Simulation summary

[SevenNet-0 (machine-learned potential)] rhombohedral Ta2CrCo3 (space group R-3m): ΔEf = -0.23 eV per atom
[TASK] BaPbSO6 (space group P312): theoretical smallest direct gap = 2.659 eV
[r2SCAN meta-GGA] cubic HfTiRu2 (space group Fm-3m) (remark: without LO-TO splitting): ω_max(Γ) = 234 cm^-1
[r2SCAN meta-GGA] orthorhombic Mg2ZnO3 (space group Immm): V/N = 9.4 Å³ per atom
[r2SCAN+rVV10] rhombohedral Sn2Pb2SeTe3 (space group R3m): V/N = 31.6 Å³ per atom
[r2SCAN meta-GGA] rhombohedral BaRh2As (space group R-3m): theoretical density = 7.804 g/cm3, mean nearest-neighbour (NN) spacing = 2.711 Å, lattice parameter along the a axis = 4.292 Å, lattice parameter c = 16.73 Å, mean distance between the arsenic site and the 6 closest atoms = 2.525 Å
[MS2] NaBeAs (space group P63/mmc): V/N = 18.6 Å³ per atom; vs measured: volume = 18.85 Å³/atom (diffraction)
[HSE06 hybrid DFT] rhombohedral CdSrBiAsO6 (space group R3): theoretical density = 7.367 g/cm3, mean nearest-neighbour (NN) spacing = 1.995 Å, lattice parameter along the a axis = 5.746 Å, lattice parameter c = 13.71 Å, mean distance between the cadmium site and the 9 closest atoms = 2.665 Å
[r2SCAN meta-GGA] orthorhombic Hf2PtPd (space group Amm2): mean density of states in a window of roughly ±0.2 eV centred on EF = 0.508 states/eV per atom, mean magnitude of the group velocity on the Fermi surface = 3.883 10⁵ m/s, isotropically averaged Drude plasma energy = 3.846 eV, ρ × λ (directional average) = 16.86 10⁻¹⁶ Ω m²
[PET-OMat-S (machine-learned potential)] tetragonal Pd5Ni (space group P4/mmm): bulk modulus K = 164 GPa
[PET-OMAD-S (machine-learned potential)] Y2InSn (space group Amm2): VRH shear modulus G = 31.66 GPa, E_Hill = 81.31 GPa, Poisson's ratio (Voigt–Reuss–Hill average) = 0.284, vL (polycrystal) = 4.061 km s⁻¹, shear sound speed (polycrystalline) = 2.230 km s⁻¹, Debye temperature from elastic wave velocities = 247.3 K
[r2SCAN meta-GGA] orthorhombic Au2B (space group Pnnm): ΔEf = 0.51 eV per atom